Formula; Symmetry; Case; Method; Result; experiment
K2ZnV2O7; P42/mnm; -; r2SCAN+rVV10; volume 16 Å³ per atom; -
CuGaSeTe; Cc, no. 9; -; r2SCAN+rVV10; bulk modulus 65 GPa; -
Co3Si7; Im-3m, no. 229; -; DFT (r2SCAN); bulk modulus 186 GPa; -
InSbTeZn; R3m, no. 160; -; hybrid DFT (HSE06); calculated least direct gap 1.03 eV; -
Li3Pt2; R-3m, no. 166; -; rev-vdW-DF2; volume 13 Å³ per atom; -
BaIr4B4; P42/n; -; DFT (r2SCAN); magnetic moment 0.0 μB per atom; -
GeO6Sr2Ti; Fm-3m, no. 225; temperature: 300, grain: 20; Boltzmann equation in PET-MAD, on a structure that the potential relaxed and DFT didn't; mean lattice thermal conductivity in grains of 20 nm at 300 K by the Boltzmann equation in a learned potential 5.93 W/(m K); -
In2Ir4Nb3Sb3(110) surface; P-43m, no. 215; -; r2SCAN+rVV10; surface energy 2.2 J/m²; -
BeGeN2; P-4m2, no. 115; start: r²SCAN; GW (G₀W₀@r2SCAN); calculated band gap 4.9 eV; BeGeN2 (Pmc21): band gap = 4.9 eV (powder, diffuse reflectance)
elpasolite Cs2ErF6Na(111) surface; -; -; DFT (r2SCAN); surface energy 0.4 J/m²; -
BTaW2; Cmcm, no. 63; -; DFT (PBEsol); magnetic moment 0.0 μB per atom; -
Li2Zr7S9; P-6m2; -; DFT (r2SCAN); formation energy -1.8 eV per atom; -